Calculated properties

triclinic C15H10O2 (P-1, triclinic), P = 0.5 GPa by r2SCAN+D3(BJ) => lattice constant a 3.682 Å, lattice constant b 9.210 Å, lattice constant c 14.65 Å, density 1.533 g/cm³, mean distance to the nearest neighbour 1.147 Å, shortest distance from O to its first shell of neighbours 1.015 Å; vs measured: C15H10O2 (P-1): a = 3.89, b = 9.384, c = 14.852 Å (single crystal, 296 K, single-crystal X-ray diffraction, on the paper's own axes)
rhombohedral Mg5Zn2Se3Te4 (R3m, rhombohedral) by r2SCAN meta-GGA => calculated band gap 1.97 eV
Ti3TaTl2C2 (P3m1) by SCAN => density of states within about 0.2 eV of the Fermi level 0.364 states/eV per atom
Bi2CN2O2 (P63/mmc) by r2SCAN meta-GGA => hole mass (harmonic mean over directions) 1.657 m_e, shear modulus (Hill average) 23.79 GPa, Young's modulus (Hill average) 66.43 GPa, elastic constant C11 142.8 GPa, elastic constant C12 76.02 GPa
orthorhombic MnSn6 (Cmcm, orthorhombic), P = 2 GPa by r2SCAN meta-GGA => lattice constant a 8.930 Å, lattice constant b 6.663 Å, lattice constant c 11.57 Å, density 7.401 g/cm³, mean distance to the nearest neighbour 2.877 Å, shortest distance from Mn to its first shell of neighbours 2.795 Å
scheelite-type scandium vanadate (I41/a, tetragonal), +1% (001) biaxial strain by HSE06 hybrid DFT => calculated band gap 4.06 eV; vs measured: unstrained ScVO4 (I41/amd): optical gap = 3.49 eV (77 K, lowest band of the luminescence excitation spectrum)
Ti4CdC3 (P63/mmc) by PET-OMAD-S (machine-learned potential) => elastic constant C44 63.85 GPa, Poisson's ratio (Hill average) 0.254, longitudinal speed of sound in a polycrystal 6.717 km/s, transverse speed of sound in a polycrystal 3.857 km/s, elastic Debye temperature 553.1 K
tetragonal Hf4CrC2N3 (I4mm, tetragonal) by SevenNet-l3i5 (machine-learned potential) (remark: not the ground state) => volume 11.7 Å³/atom
HgWO4 (I41/a) by HSE06 hybrid DFT => density 9.367 g/cm³, mean distance to the nearest neighbour 1.897 Å, lattice constant a 5.310 Å, lattice constant c 11.28 Å, mean distance from the Hg site to its 8 nearest neighbours 2.479 Å; vs measured: HgWO4 (monoclinic, C2/c): density = 9.212 g/cm³
rhombohedral Sc5AlGaN7 (R3m, rhombohedral), -1.5% (0001) biaxial strain, out-of-plane dimension fixed by HSE06 hybrid DFT => calculated smallest direct gap 2.040 eV
tetragonal CoPt2Ni5 (I4/mmm, tetragonal) by DFT (PBEsol) => energy of formation -0.01 eV/atom
Cs2RbMnO4 (Imm2), spins up-up-down by LDA+U => largest spin moment on one atom 1.826 μB, energy relative to the parallel start 0.685 meV per Mn atom
monoclinic Lu2SSe2 (C2, monoclinic) by HSE06 hybrid DFT => calculated band gap 2.11 eV
rhombohedral RuBi6O12 (R-3, rhombohedral) by DFT (PBEsol) => energy of formation -1.23 eV/atom
NaAlSi (P4/nmm) by DFT (PBEsol) => volume 20.5 Å³/atom; vs measured: volume = 21.03 Å³/atom (diffraction)
monoclinic C6F4I2 (P21/c, monoclinic), +2% (001) biaxial strain, out-of-plane dimension fixed by r2SCAN+rVV10+SOC => mean electron mass 0.76 m_e
triclinic C12H16Cl2AuN4O2 (P-1, triclinic), +1.6% (001) biaxial strain by rVV10 (remark: doubtful: the average over energy may be far from the value at the Fermi level itself, and can even change the other way) => density of states within about 0.4 eV of the Fermi level 0.074 states/eV per atom
KLaZrSnO6 (I-4), +1% biaxial strain in the (110) plane by DFT (PBEsol) => calculated band gap 3.64 eV
C22H10Cl4N2 (P-1), at 1 GPa by r2SCAN+rVV10 (remark: doubtful) => hole mass (harmonic mean over directions) 1.953 m_e
tetragonal MnFePtNi9 (P4mm, tetragonal) by DFT (PBEsol) => net moment 0.97 μB/atom
trigonal Pt3TeS3Se2 (P3m1, trigonal), -3% (0001) biaxial strain by r2SCAN+rVV10 => density of states within about 0.2 eV of the Fermi level 0.103 states/eV per atom
trigonal Sr2NiPtO6 (P-3m1, trigonal) by CHGNet 0.3.0+D3(BJ) (machine-learned potential) => lowest optical phonon at the zone centre (negative if imaginary) -31.79 cm⁻¹
hexagonal LaV2 (P6/mmm, hexagonal) by PBEsol+DMFT (remark: not the ground state) => largest lasting moment of a d shell in the paramagnet 0.722 μB, largest instantaneous moment of a d shell 2.157 μB, mass enhancement of the quasiparticles 1.568
15R-zinc sulfide by HISS => calculated smallest direct gap 3.956 eV, energy relative to the P3m1 structure 0.55 meV/atom; vs measured: ZnS (zincblende, F-43m): band gap = 3.66 eV (300 K, direct)